crystal & space group & system & theory & remark & result & measured \\
\hline
monoclinic Ge7C & Cm & - & DFT (r2SCAN) & - & frequency of the lowest Γ-point optical mode (negative values denote imaginary frequencies) 70.06 cm^-1 & - \\
trigonal MgCd2Zn5Te8 & P3m1 & - & DFT (LDA) & - & computed band gap 0.7 eV & - \\
rhombohedral dizirconium carbide (Zr2C) & R-3m & - & DFT (LDA) & - & mean density of states in a window of roughly ±0.2 eV centred on EF 0.476 states/eV per atom; Fermi velocity averaged over the Fermi surface 4.100 10⁵ m/s & - \\
tetragonal CaMgYZn & P4mm & - & DFT (r2SCAN) & - & ρλ along the c-axis 16.83 10⁻¹⁶ Ω m² & - \\
tetragonal AlAsS4 & I-4 & - & PBE0 & - & computed band gap 3.6 eV & - \\
orthorhombic Zn2PN3 & Cmc21 & uniaxially strained by -2% along [100] & hybrid DFT (HSE06) & - & computed band gap 4.2 eV & unstrained Zn2PN3 (Cmc21): band gap = 3.8 eV (powder, 295 K, diffuse reflectance) \\
PdNiSn4 & P4/mmm & - & DFT (r2SCAN) & - & V/N 21 Å³/atom & - \\
orthorhombic Co4Pt & Immm & - & DFT (PBEsol) & - & bulk modulus B 245 GPa & - \\
Sc4S & R-3m & - & DFT (r2SCAN) & - & lattice parameter a 3.434 Å; c-axis lattice parameter 33.53 Å; ρ 3.082 g/cc; nearest-neighbor distance averaged over all atoms 2.855 Å; shortest Sc nearest-neighbour distance 2.552 Å; first-shell Sc bond distance (max.) 3.434 Å & - \\
rhombohedral InGaSSe2 & R3m & - & rVV10 & - & arithmetic mean of the Voigt and Reuss shear moduli 17.23 GPa; aggregate Young's modulus Y (VRH) 44.60 GPa; elastic constant C11 86.46 GPa; elastic constant C12 29.77 GPa; elastic constant C13 15.65 GPa & - \\
Ca3ZnO4 & Pm & - & DFT (LDA) & doubtful: it includes the strain energy of another functional's geometry & ΔEf -2.8 eV per atom & - \\
Mo4Ag & I4/m & - & EAM (force field) & - & frequency of the lowest Γ-point optical mode (negative values denote imaginary frequencies) 148.1 cm^-1 & - \\
cubic MgHfPtPd & F-43m & - & DFT (LDA) & - & mean density of states in a window of roughly ±0.2 eV centred on EF 0.545 states/eV per atom; Fermi velocity averaged over the Fermi surface 6.075 10⁵ m/s & - \\
triclinic MgBiSbF12 & P1 & biaxial ε∥ = +3%, (001) plane & r2SCAN+D3(BJ) & - & V/N 14 Å³/atom & - \\
BiAlO2S & P4mm & - & hybrid DFT (HSE06) & - & computed band gap 3.0 eV & - \\
ScRuCoP2 & I-4m2 & - & PET-OMat-S (machine-learned potential) & - & V/N 14 Å³/atom & - \\
Cd3SSeTe & P3m1 & - & DFT (r2SCAN) & - & ΔEf -0.7 eV per atom & - \\
GaAl3N2P2 & P3m1 & - & MS0 & - & V/N 15 Å³/atom & - \\
monoclinic scandium tantalate (ScTaO4) & C2/m & - & MACE-MPA-0 (machine-learned potential) & - & bulk modulus B 159 GPa & - \\
Ni6SnSb & P-6m2 & - & DFT (PBEsol) & without LO-TO splitting & highest optical phonon frequency at Γ 270 cm^-1 & - \\
rhombohedral Y2B & R-3m & - & DFT (r2SCAN) & - & ΔEf 0.0 eV per atom & - \\
tetragonal CdHgZn2Te4 & I-4 & - & DFT (r2SCAN) & - & V/N 32 Å³/atom & - \\
triclinic BaB2ZrS3O3 & P1 & - & DFT (r2SCAN) & - & static εr 12 & - \\
Ni9Cu2Ag & C2/m & - & hybrid DFT (HSE06) & - & mean density of states in a window of roughly ±0.4 eV centred on EF 0.249 states/eV per atom; spin polarisation in the vicinity of the Fermi level -9.13 %; max. atomic spin moment ms 1.088 Bohr magnetons & - \\